InGa3Al2N6 [Cm, no. 8]
functional: rSCAN
theoretical minimum direct energy gap: 2.272 eV

Gd2Cu4Ge3Si [P4mm, no. 99]
functional: PBE+U
ΔHf: -0.51 eV per atom

Hf2Ta5C7 [I4/mmm, no. 139]
functional: SevenNet-0 (machine-learned potential)
remark: without LO-TO splitting
top zone-centre optical mode: 621 cm^-1

Au2P3 [C2/m], -1.6% uniaxial strain along [010]
functional: DFT (PBEsol)
longest Au bond length in the first coordination shell: 2.344 Å
average strain perpendicular to the loading direction: 0.684 %

cubic InN
functional: PET-MAD-S 1.6 (machine-learned potential)
bulk modulus B: 138 GPa
experiment: InN (wurtzite, P63mc): bulk modulus = 139 GPa (X-ray)

HfNb2CN2 [P3m1, no. 156]
functional: AM05
remark: doubtful: it includes the strain energy of another functional's geometry
ΔHf: -1.27 eV per atom

K4ZnP2 [R-3m, no. 166], +0.5% biaxial strain in the (0001) plane
functional: HSE06@PBE
theoretical band gap: 1.66 eV

HfSnSe4, isolated sheet, on the lattice of HfSnS4
functional: DFT (PBE)
remark: doubtful
DOS near EF (about ±0.2 eV): 0.194 states/eV per atom

MgZn2O3 [Cm, no. 8], -1% biaxial strain in the (001) plane
functional: DFT (PBE)
average electron effective mass: 0.22 m₀

TiMg [R-3m, no. 166]
functional: PET-OMat-S (machine-learned potential)
volume: 19.1 Å³ per atom

SiGe [P-6m2, no. 187], -1.5% biaxial strain in the (10-10) plane
functional: Tersoff (force field)
volume: 20.8 Å³ per atom

SnSi7 [P3m1, no. 156], on the lattice of GeSi7
functional: WC
DOS near EF (about ±0.2 eV): 0.106 states/eV per atom

SnSi2 [I4/mmm]
functional: DFT (PBEsol)
volume: 18.8 Å³ per atom

HfTi4S3Se7 [P3m1, no. 156], -2.4% biaxial strain in the (0001) plane
functional: PBE+D3(BJ)
DOS near EF (about ±0.4 eV): 0.295 states/eV per atom
energy difference ΔE with respect to the unstrained lattice: 11.95 meV/atom
mean in-plane stress σ∥ (positive = tensile): -3.617 GPa

bcc Nb, at 4 GPa
functional: SCAN
volume: 17.4 Å³ per atom
experiment: Nb (Im-3m) at ambient pressure: volume = 18.07 Å³/atom (diffraction)

Y2AgGa [P4/mmm, no. 123], at 1.5 GPa
functional: DFT (PBEsol)
lowest optical-branch frequency at the BZ center (negative for an imaginary mode): 99.98 cm^-1